With PBEsol, Reuss's bound at 300 K, we obtain for BaZnPF in P4/nmm, No. 129 a Reuss bulk modulus at 300 K by PBEsol of 57 GPa.
Calculations on KLi2NbO4 in Ama2 with PBEsol, Reuss's bound at 300 K yield a Reuss bulk modulus at 300 K by PBEsol of 37 GPa.
Calculations on AcCu3Tc4O12 in Im-3 with PBEsol, Reuss's bound at 300 K yield a Reuss bulk modulus at 300 K by PBEsol of 206 GPa.
Calculations on NaBeAs in P4/nmm, No. 129 with PBEsol, Reuss's bound at 300 K yield a Reuss bulk modulus at 300 K by PBEsol of 40.3 GPa.
With PBEsol, Reuss's bound at 300 K, we obtain for CsPbF3 in R3c, No. 161 a Reuss bulk modulus at 300 K by PBEsol of 31 GPa.
Calculations on LuIr2B2 in Fddd with PBEsol, Reuss's bound at 300 K yield a Reuss bulk modulus at 300 K by PBEsol of 204.9 GPa.
With PBEsol, Reuss's bound at 300 K, we obtain for TlAl2AsO6 in P312, No. 149 a Reuss bulk modulus at 300 K by PBEsol of 57.4 GPa.
Calculations on Lu2O2(SO4) in C2/c, No. 15 with PBEsol, Reuss's bound at 300 K yield a Reuss bulk modulus at 300 K by PBEsol of 129.3 GPa.
Calculations on SrSO4 in P6222, No. 180 with PBEsol, Reuss's bound at 300 K yield a Reuss bulk modulus at 300 K by PBEsol of 51 GPa. In the lab, SrSO4 (celestite, Pnma) shows a bulk modulus of 81.8 GPa (single crystal, 298 K, adiabatic).
Calculations on LiLaB2O5 in C2221 with PBEsol, Reuss's bound at 300 K yield a Reuss bulk modulus at 300 K by PBEsol of 73 GPa.
With PBEsol, Reuss's bound at 300 K, we obtain for Sc2Pt5Be2Al in P4/mbm a Reuss bulk modulus at 300 K by PBEsol of 183 GPa.
Calculations on Ta3C2N in R-3m, No. 166 with PBEsol, Reuss's bound at 300 K yield a Reuss bulk modulus at 300 K by PBEsol of 335.3 GPa.
Calculations on SrMoO4 in P-4 with PBEsol, Reuss's bound at 300 K yield a Reuss bulk modulus at 300 K by PBEsol of 60 GPa. Experiment gives SrMoO4 (I41/a) a bulk modulus of 73 GPa (from elastic constants compiled in Landolt-Börnstein).
With PBEsol, Reuss's bound at 300 K, we obtain for delafossite LaCuO2 in R-3m a Reuss bulk modulus at 300 K by PBEsol of 107 GPa. Experiment gives it a bulk modulus of 154 GPa (delafossite, rhombohedral, powder, high-pressure XRD).
Calculations on Th3RuPt2Al3 in P-62m, No. 189 with PBEsol, Reuss's bound at 300 K yield a Reuss bulk modulus at 300 K by PBEsol of 121.7 GPa.
With PBEsol, Reuss's bound at 300 K, we obtain for chalcopyrite CuBS2 a Reuss bulk modulus at 300 K by PBEsol of 123.1 GPa.